{"compound": "HHfNbS4", "space_group": "P63/mmc", "method": "r2SCAN+D4", "m*_DOS,e [m0]": 2.95, "minimum interband spacing to the next-higher band over near-edge electron states [eV]": 0.00, "m*_e along the lightest axis [m0]": 0.35, "interband spacing to the next-higher band at the electron band edge [eV]": 0.01, "hole density-of-states effective mass [m0]": 1.59, "smallest separation ΔE_min to the next band for near-edge hole states [eV]": 0.00}
{"compound": "CrInS3", "space_group": "R3c", "method": "DFT-r2SCAN", "m*_DOS,e [m0]": 1.15, "m*_e along the lightest axis [m0]": 0.75, "largest principal value of the conduction-band effective mass tensor [m0]": 0.90, "interband spacing to the next-higher band at the electron band edge [eV]": 0.60, "hole density-of-states effective mass [m0]": 4.42, "m_h* along the lightest direction [m0]": 2.02}
{"compound": "rhombohedral germanium monoselenide", "method": "DFT-r2SCAN", "m*_DOS,e [m0]": 0.87, "m*_e along the lightest axis [m0]": 0.15, "largest principal value of the conduction-band effective mass tensor [m0]": 0.28, "interband spacing to the next-higher band at the electron band edge [eV]": 0.57, "hole density-of-states effective mass [m0]": 0.27, "m_h* along the lightest direction [m0]": 0.08}
{"compound": "GeI2Te3", "space_group": "R-3m", "method": "DFT-r2SCAN", "m*_DOS,e [m0]": 0.54, "m*_e along the lightest axis [m0]": 0.19, "largest principal value of the conduction-band effective mass tensor [m0]": 0.99, "interband spacing to the next-higher band at the electron band edge [eV]": 0.37, "hole density-of-states effective mass [m0]": 3.89, "m_h* along the lightest direction [m0]": 0.56}
{"compound": "bismuth telluride bromide", "space_group": "P3m1", "method": "r2SCAN+rVV10", "m*_DOS,e [m0]": 0.26, "m*_e along the lightest axis [m0]": 0.17, "largest principal value of the conduction-band effective mass tensor [m0]": 0.79, "interband spacing to the next-higher band at the electron band edge [eV]": 0.86, "hole density-of-states effective mass [m0]": 1.60, "m_h* along the lightest direction [m0]": 0.73, "experiment": "electron mass = 0.16 m_e (in the basal plane, Shubnikov-de Haas oscillations)"}
{"compound": "CaGa2S4", "space_group": "Cccm", "method": "DFT-r2SCAN", "m*_DOS,e [m0]": 0.60, "m*_e along the lightest axis [m0]": 0.36, "largest principal value of the conduction-band effective mass tensor [m0]": 0.82, "interband spacing to the next-higher band at the electron band edge [eV]": 1.06, "hole density-of-states effective mass [m0]": 1.89, "m_h* along the lightest direction [m0]": 0.51}
{"compound": "SrBeO2", "space_group": "R-3c", "method": "DFT-r2SCAN", "m*_DOS,e [m0]": 0.47, "m*_e along the lightest axis [m0]": 0.33, "largest principal value of the conduction-band effective mass tensor [m0]": 0.57, "interband spacing to the next-higher band at the electron band edge [eV]": 1.66, "hole density-of-states effective mass [m0]": 6.65, "m_h* along the lightest direction [m0]": 4.09}
{"compound": "aluminium oxyiodide", "space_group": "Pca21", "method": "DFT-r2SCAN", "m*_DOS,e [m0]": 0.37, "m*_e along the lightest axis [m0]": 0.32, "largest principal value of the conduction-band effective mass tensor [m0]": 0.42, "interband spacing to the next-higher band at the electron band edge [eV]": 2.13, "hole density-of-states effective mass [m0]": 2.10, "m_h* along the lightest direction [m0]": 0.49}